Calculations on In1 O4 Sc1 Zn1 (space group R3m, #160) with PBEsol yield a K_0 of 156 GPa.

Calculations on C2 Cu1 In1 O6 (space group R-3, #148) with PBEsol yield a K_0 of 97 GPa.

With PBE, we obtain for Re1 W3 (space group P2/m, #10) a K_0 of 317 GPa.

With MACE-MPA-0 (machine-learned potential), we obtain for Nb1 P1 (space group I41md, #109) a K_0 of 202 GPa. Experimentally, Nb1 P1 (I41md) has a bulk modulus of 207 GPa (synchrotron XRD in a diamond anvil cell).

With MACE-MPA-0 (machine-learned potential), we obtain for Li1 Nb1 O1 S1 (space group Pmm2, #25) a K_0 of 82 GPa.

With PBE+D4, we obtain for GaP (space group P63mc) (on the lattice of InP) a K_0 of 16 GPa. As measured, unstrained GaP (F-43m) has a bulk modulus of 88.3 GPa.

With PBE, we obtain for As1 Li1 Se2 (space group R-3m, #166) a K_0 of 44 GPa.

With PBE+D3(BJ), we obtain for ordered Sn0.5Ge0.5Se2 (space group P-3m1, #164) a K_0 of 37 GPa.

Calculations on wurtzite ZnO (space group P63mc) with MACE-MPA-0+D3(BJ) (machine-learned potential) yield a K_0 of 141 GPa. In the lab, it shows a bulk modulus of 139.4 GPa (zincite, polycrystal, 298 K, adiabatic, 99% dense, ultrasonic interferometry).

With PBE, we obtain for Al2 In1 P3 (space group P3m1, #156) a K_0 of 74 GPa.

With PBEsol, we obtain for Cd1 Mg1 Se3 Zn1 (space group P3m1, #156) a K_0 of 53 GPa.

Calculations on Fe3 Ge1 (space group Pm-3m, #221) with CHGNet 0.3.0 (machine-learned potential) yield a K_0 of 105 GPa.

With PET-OMat-S (machine-learned potential), we obtain for Ag3 Nb1 S2 Te2 (space group Cmm2, #35) a K_0 of 43 GPa.

With PET-OMAD-S (machine-learned potential), we obtain for C1 N2 Sr6 Te1 (space group P4/mmm, #123) a K_0 of 45 GPa.

With GFN1-xTB (tight binding), we obtain for rock-salt BP a K_0 of 167 GPa. Experimentally, BP (F-43m) has a bulk modulus of 173 GPa.

Calculations on cubic LaAlO3 (space group Pm-3m) with PBE yield a K_0 of 192 GPa. In the lab, LaAlO3 (R-3c) shows a bulk modulus of 190 GPa.

With SevenNet-0 (machine-learned potential), we obtain for Ga1 In2 O6 Y1 (space group R3, #146) a K_0 of 146 GPa.

Calculations on Cu1 O2 Sn1 (space group P4mm, #99) with LDA yield a K_0 of 47 GPa.

With LDA, we obtain for ordered AlP0.5As0.5 (space group P3m1, #156) a K_0 of 82 GPa.

Calculations on MgCd3O4 (space group P3m1) with PBE yield a K_0 of 95 GPa.

Calculations on In4PAsSb2 (space group P3m1) with PBE yield a K_0 of 43 GPa.

Calculations on PtGe3Se3Te (space group P4/mmm) with MACE-MPA-0 (machine-learned potential) yield a K_0 of 72 GPa.

With MACE-MPA-0 (machine-learned potential), we obtain for Mg1 O6 Si2 Zn1 (space group Cm, #8) a K_0 of 77 GPa.

With PET-OMat-S (machine-learned potential), we obtain for Ge2 Ir1 Ni1 (space group P21/m, #11) a K_0 of 146 GPa.